First-principles data

monoclinic MgSbF$_{5}$ (C2/c, No. 15) was studied in r2SCAN+rVV10, where its volume equals 13.9 Å³ per atom.
Within r2SCAN+rVV10, orthorhombic Sr$_{2}$ZnAl (Amm2, No. 38) is found to have a volume of 32.0 Å³ per atom.
Within r2SCAN, tetragonal Sc$_{2}$Mg$_{2}$Hf (I4/mmm, No. 139) is found to have a volume of 23.2 Å³ per atom.
tetragonal Ag$_{2}$MgSnSe$_{4}$ (P$\bar{4}$2m, No. 111) was studied in r2SCAN, where its volume equals 27.4 Å³ per atom.
tetragonal Nb$_{3}$Te$_{2}$ (I4/mmm, No. 139) was studied in r2SCAN+D4, where its volume equals 22.8 Å³ per atom.
tetragonal Tl$_{2}$HgSnSe$_{4}$ (I$\bar{4}$2m, No. 121) was studied in r2SCAN+rVV10, where its volume equals 27.9 Å³ per atom.
Within r2SCAN, monoclinic ThSiO$_{4}$ (thorium silicate) (P2$_{1}$/c, No. 14) is found to have a volume of 12.4 Å³ per atom. When it is measured, the volume is 12.38 Å³/atom (diffraction).
Within r2SCAN, monoclinic LiBa$_{2}$Fe$_{2}$N$_{3}$ (C2/c, No. 15) is found to have a volume of 17.2 Å³ per atom.
PdAu2Pb2 (R-3m) was studied in r2SCAN, where its volume equals 22.7 Å³ per atom.
pyrite-type ZnSe2 (Pa-3) was studied in HSEsol, where its volume equals 20.2 Å³ per atom.
Ca2TiSnSi2O10 (P-1) was studied in r2SCAN, where its volume equals 11.9 Å³ per atom.
orthorhombic PbNbO$_{3}$ (Imma, No. 74) was studied in r2SCAN, where its volume equals 13.3 Å³ per atom.
tetragonal ScNbNi$_{2}$Sn$_{2}$ (I$\bar{4}$2d, No. 122) was studied in r2SCAN+rVV10, where its volume equals 18.0 Å³ per atom.
orthorhombic CaRh$_{2}$O$_{4}$ (Pnma, No. 62) was studied in r2SCAN+rVV10, where its volume equals 10.7 Å³ per atom. In experiments on it, the volume is 10.48 Å³/atom (diffraction).
tetragonal CoAl$_{5}$ (I4/mcm, No. 140) was studied in r2SCAN, where its volume equals 15.3 Å³ per atom.
tetragonal ordered BeSe$_{0.5}$S$_{0.5}$ (P$\bar{4}$m2, No. 115) was studied in r2SCAN, where its volume equals 15.8 Å³ per atom.